Simulation summary

Compound  Space group  measured  Functional  Result
KCuH2  I4/mcm, tetragonal  -  DFT (r2SCAN)  magnetic moment 0.00 μB per atom
BaBe2P2  P-3m1, trigonal  -  DFT (r2SCAN)  volumetric mass density 3.82 g/cm³; decomposition energy (negative if stable) 144 meV atom⁻¹; cohesion energy 4.00 eV per atom
RaMn2ThO6  P4/mmm  -  DFT (r2SCAN)  average volume per atom 12.4 Å³ per atom
SOCl2·H2O  P21, monoclinic  -  r2SCAN+D4  average volume per atom 17.1 Å³ per atom
FeGe2Te3  Cm, monoclinic  -  DFT (r2SCAN)  average volume per atom 26.1 Å³ per atom
Cs4AuCl5  Amm2  -  r2SCAN+rVV10  volumetric mass density 4.62 g/cm³; decomposition energy (negative if stable) 49 meV atom⁻¹; cohesion energy 3.27 eV per atom
VCl3  R-3c  VCl3 (R-3): volume 22.62 Å³/atom (diffraction)  r2SCAN+rVV10  average volume per atom 20.7 Å³ per atom
(C2H8N)2(Br2)Br2  P-1, triclinic  -  r2SCAN+rVV10  average volume per atom 11.6 Å³ per atom
MnPtO4  I41md  -  r2SCAN+U  ΔEf -1.26 eV per atom
CaAu4Bi  F-43m, cubic  -  DFT (r2SCAN)  compression modulus 101 GPa
mercurous fluoride (HgF)  I4/mmm, tetragonal  volume 18.25 Å³/atom (diffraction)  r2SCAN+rVV10  average volume per atom 17.8 Å³ per atom
TiOI2  Imm2, orthorhombic  -  HSE06+D3  magnetic moment 0.00 μB per atom
K3TiCl3F3  Cmm2, orthorhombic  -  r2SCAN+U  average volume per atom 22.5 Å³ per atom
RbCu4Br5  F-43m  -  HSEsol  ΔEf -0.66 eV per atom
BiFeF6  R-3, rhombohedral  -  r2SCAN+U  average volume per atom 15.2 Å³ per atom
Ba2HfP2S  P-3m1, trigonal  -  r2SCAN+rVV10  G 40.8 GPa; modulus of elasticity in tension 102 GPa